First-principles data

Compound  Space group  System  Functional  Remark  Result  lab value
Th3P4-type La3Te4  -  -  PBEsol  -  cell volume per atom 30.9 Å³ per atom  volume 31.88 Å³/atom (diffraction)
DyPdAl2  Cmcm  -  PBEsol  -  N(E) within ~0.2 eV of E_F 2.192 states/eV per atom; spin polarization near the Fermi level -73.67 %; maximum local spin moment 4.724 μ_B  -
W3ZrS8  P-6m2  -  LDA  -  cell volume per atom 17.7 Å³ per atom  -
rhombohedral bismuth ferrite  -  +5.4% shear strain between [0001] and [11-20]  LC-ωPBE  -  calculated minimum direct energy gap 8.606 eV; maximum local spin moment 4.066 μ_B  unstrained BiFeO3 (R3c): ordered moment 3.8 μB (for Fe, approximate)
beta-Ga2Se3  Cc  +1% uniaxial strain along [010], other dimensions held  HSE06  -  calculated band gap 2.12 eV  unstrained Ga2Se3 (β, Cc): band gap 1.98 eV (300 K, electrical)
HfIn2F8  C2/m  -  DD-RSH-CAM  -  calculated band gap 6.84 eV  -
Ag2Te3  R-3m  -  HSE06+D3(BJ)  -  cell volume per atom 24.1 Å³ per atom  -
PbSnO2  Pmmn  -  rev-vdW-DF2  -  photon energy at which the absorption coefficient reaches 10 μm⁻¹ 1.416 eV; reflectivity R(λ = 589 nm) 22.23 %; index of refraction n for 589 nm light 2.670; extinction coefficient κ (λ = 589 nm) 0.514; index of refraction n for 193 nm light 1.783; extinction coefficient κ (λ = 193 nm) 1.500  -
Fe5Ni4Si3  Imm2  -  HSE06  -  net magnetic moment μ 1.33 μ_B/atom  -
coesite (silica)  -  -  PET-MAD-S 1.6 (machine-learned potential)  -  cell volume per atom 11.5 Å³ per atom  volume 11.45 Å³/atom (diffraction)
CoPd2  Cmcm  spins up-up-down-down  PBEsol  -  mean distance to the closest neighbouring atom 2.607 Å  -
C8H10P2  P2_1/c  -  M06-SX  -  calculated minimum direct energy gap 4.879 eV  -
Ni2Co7  Immm  +2% biaxial strain in the (100) plane, other dimensions held  PBEsol  -  mean distance to the closest neighbouring atom 2.445 Å; shortest center-to-vertex distance in the Co coordination polyhedron 2.445 Å; longest Co–neighbour distance in the first coordination sphere 2.524 Å  -
β-tin monosulfide  Cmcm  +1% biaxial strain in the (010) plane  MACE-MPA-0 (machine-learned potential)  -  ΔE vs. the undeformed cell 1.448 meV per atom; half-trace of the in-plane stress tensor (compression negative) 0.902 GPa  -
calcium stannate (CaSnO3)  R-3  -4.5% biaxial strain in the (0001) plane  TPSSh  -  calculated minimum direct energy gap 4.977 eV  -
C2I4O2Pt2  C2/c  -2.25% biaxial strain in the (001) plane  HSE06+D3(BJ)  doubtful  effective mass of electrons 1.84 m0  -
TaWMo4CuIr  Pmm2  +3% biaxial strain in the (010) plane  PBEsol  -  cell volume per atom 15.7 Å³ per atom  -
Zr3Ni4Ge4  Immm  -2.4% biaxial strain in the (001) plane  r2SCAN  -  calculated band gap 0.00 eV  -
CsGaSe2  Immm  at 8 GPa  revTPSS  -  photon energy at which the absorption coefficient reaches 10 μm⁻¹ 3.009 eV; reflectivity R(λ = 589 nm) 22.37 %; index of refraction n for 589 nm light 2.795; extinction coefficient κ (λ = 589 nm) 0.000; index of refraction n for 193 nm light 2.219; extinction coefficient κ (λ = 193 nm) 2.203  -
PbO  Fm-3m  on the lattice of BaO  PET-OMat-S (machine-learned potential)  -  G_Hill 17.63 GPa; E_Hill 45.39 GPa; C11 44.62 GPa; C12 31.00 GPa; C44 32.63 GPa; ν (Hill average) 0.287  -
Pt3S3TeSe2  Cm  +1.6% biaxial strain in the (001) plane  r2SCAN  -  N(E) within ~0.2 eV of E_F 0.113 states/eV per atom  -
YTaIr2Sb2  Pmn2_1  -  PBEsol  -  hole conductivity effective mass (directional harmonic mean) 0.726 m0  -
TiPt3Al5  Imm2  +3% uniaxial strain along [100]  PBEsol  -  N(E) within ~0.2 eV of E_F 0.565 states/eV per atom; ΔE vs. the undeformed cell 7.096 meV per atom; uniaxial stress (+ tensile, − compressive) 4.746 GPa  -
L12 FePd3  Pm-3m  spins alternating (110) planes  PBEsol  -  net magnetic moment μ 0.00 μ_B/atom  FePd3 (Cu3Au type, Pm-3m): saturation moment per atom 1.1 μB (atomically ordered, low temperature)
AgSc4AlSe8  P-42m  +1.2% uniaxial strain along [100]  HSE06  -  cell parameter along the c axis 11.40 Å; ρ_calc 3.804 g cm⁻³; mean distance to the closest neighbouring atom 2.490 Å; shortest center-to-vertex distance in the Ag coordination polyhedron 2.677 Å; longest Ag–neighbour distance in the first coordination sphere 2.677 Å; mean transverse strain ε_trans -0.491 %  -
Pt2ZnSn4  R-3m  -  OFR2  -  cell volume per atom 21.4 Å³ per atom  -
VS2  R3m  at 0.5 GPa  LDA  -  net magnetic moment μ 0.18 μ_B/atom  -
In2AlP2As  Cm  on the lattice of In2GaP2As  HSE06  -  calculated band gap 1.68 eV  -
ScCo2  Fd-3m  -  r2SCAN  doubtful  C11 112.4 GPa; C12 149.2 GPa; C44 32.08 GPa  -
Cd4Bi2O  I4/mmm  -  PBEsol  -  formation energy from the elements -0.13 eV atom⁻¹  -
Sn2SiC  R3m  -  r2SCAN+SOC  -  cell volume per atom 19.7 Å³ per atom  -
C2Cl3N  Cmc2_1  at 3 GPa  evGW0@r2SCAN  -  calculated band gap 7.96 eV  -